{"formula": "brookite titanium(IV) oxide", "xc": "DFT-PBEsol", "remark": "without LO-TO splitting", "highest-frequency Γ mode without LO–TO splitting [cm^-1]": 842, "experiment": "TiO2 (rutile, P42/mnm): highest zone-centre phonon = 826 cm⁻¹ (Raman-active B2g mode)"}
{"formula": "vanadium(IV) telluride (VTe2)", "case": "two-dimensional structure, at the lattice parameters of MoTe2", "xc": "DFT-PBEsol", "remark": "without LO-TO splitting", "highest-frequency Γ mode without LO–TO splitting [cm^-1]": 306}
{"formula": "cubic Co2Li11", "sg": "I-43m, no. 217", "xc": "SevenNet-l3i5 (machine-learned potential)", "remark": "not the ground state; without LO-TO splitting", "highest-frequency Γ mode without LO–TO splitting [cm^-1]": 441}
{"formula": "tetragonal Sc2Y3GaN6", "sg": "P4mm, no. 99", "xc": "SevenNet-0 (machine-learned potential)", "remark": "without LO-TO splitting", "highest-frequency Γ mode without LO–TO splitting [cm^-1]": 694}
{"formula": "trigonal Tl2LiFeF6", "sg": "P-3m1, no. 164", "xc": "SevenNet-0 (machine-learned potential)", "remark": "without LO-TO splitting", "highest-frequency Γ mode without LO–TO splitting [cm^-1]": 539}
{"formula": "B2 CoFe", "sg": "Pm-3m, no. 221", "case": "-2% [110] uniaxial strain", "xc": "MEAM (force field)", "remark": "without LO-TO splitting", "highest-frequency Γ mode without LO–TO splitting [cm^-1]": 294}
{"formula": "monoclinic Sr4RhTaO8", "sg": "C2/m, no. 12", "xc": "DFT-PBEsol", "remark": "without LO-TO splitting", "highest-frequency Γ mode without LO–TO splitting [cm^-1]": 851}
{"formula": "tetragonal CoAgAl", "sg": "I4mm, no. 107", "xc": "MACE-MPA-0 (machine-learned potential)", "remark": "without LO-TO splitting", "highest-frequency Γ mode without LO–TO splitting [cm^-1]": 269}
{"formula": "rhombohedral InGaAs2", "sg": "R3m, no. 160", "case": "at the lattice parameters of InGaP2", "xc": "PET-MAD-S 1.6 (machine-learned potential)", "remark": "without LO-TO splitting", "highest-frequency Γ mode without LO–TO splitting [cm^-1]": 283}
{"formula": "monoclinic BaPI", "sg": "Cc, no. 9", "xc": "SevenNet-l3i5 (machine-learned potential)", "remark": "without LO-TO splitting", "highest-frequency Γ mode without LO–TO splitting [cm^-1]": 173}
{"formula": "tetragonal silicon(IV) sulfide", "xc": "DFT-PBE", "remark": "without LO-TO splitting", "highest-frequency Γ mode without LO–TO splitting [cm^-1]": 526, "experiment": "SiS2 (bulk chain structure of edge-sharing tetrahedra, Ibam): highest zone-centre phonon = 630 cm⁻¹ (Raman)"}
{"formula": "wurtzite lithium chloride", "case": "+1.5% shear, axes [0001] and [11-20]", "xc": "DFT (LDA)", "remark": "without LO-TO splitting", "highest-frequency Γ mode without LO–TO splitting [cm^-1]": 378, "experiment": "LiCl (Fm-3m): highest zone-centre phonon = 201 cm⁻¹ (film, far-infrared transmission)"}